With PW91, we obtain for rock-salt cadmium monoxide a modulus of rigidity (Hill average) of 52.90 GPa, an E_VRH of 140.1 GPa, an elastic stiffness constant C11 of 205.8 GPa, an elastic stiffness constant C12 of 96.82 GPa, an elastic stiffness constant C44 of 51.86 GPa and an isotropic Poisson ratio (VRH) of 0.325.

With PBE, we obtain for orthorhombic TiNb3Ru4 (Cmmm) a d_max from Nb to its first coordination shell of 3.356 Å.

Calculations on tetragonal Zr2SnTiO8 (I-42m) with r2SCAN yield a lowest optical-branch frequency at the BZ center (negative for an imaginary mode) of 89.30 1/cm.

Calculations on oldhamite (calcium monosulfide) with r2SCAN yield an atomic volume of 23.2 Å³ per atom. Experimentally, it has a volume of 23.03 Å³/atom (diffraction).

With PET-OMAD-S (machine-learned potential), we obtain for cuprite (red copper oxide) (+2.4% biaxial (111) strain at constant perpendicular cell length) a lowest optical-branch frequency at the BZ center (negative for an imaginary mode) of 18.20 1/cm.

Calculations on tetragonal Y2MnNiPb2 (P-4m2) with RPBE yield an atomic volume of 24.2 Å³ per atom.

With PBEsol, we obtain for NiAu (P-6m2) a net spin moment of 0.17 Bohr magnetons per atom.

With r²SCAN+SOC, we obtain for tetragonal HfZrO4 (hafnium zirconate) (P-4m2) a lowest optical-branch frequency at the BZ center (negative for an imaginary mode) of 75.81 1/cm.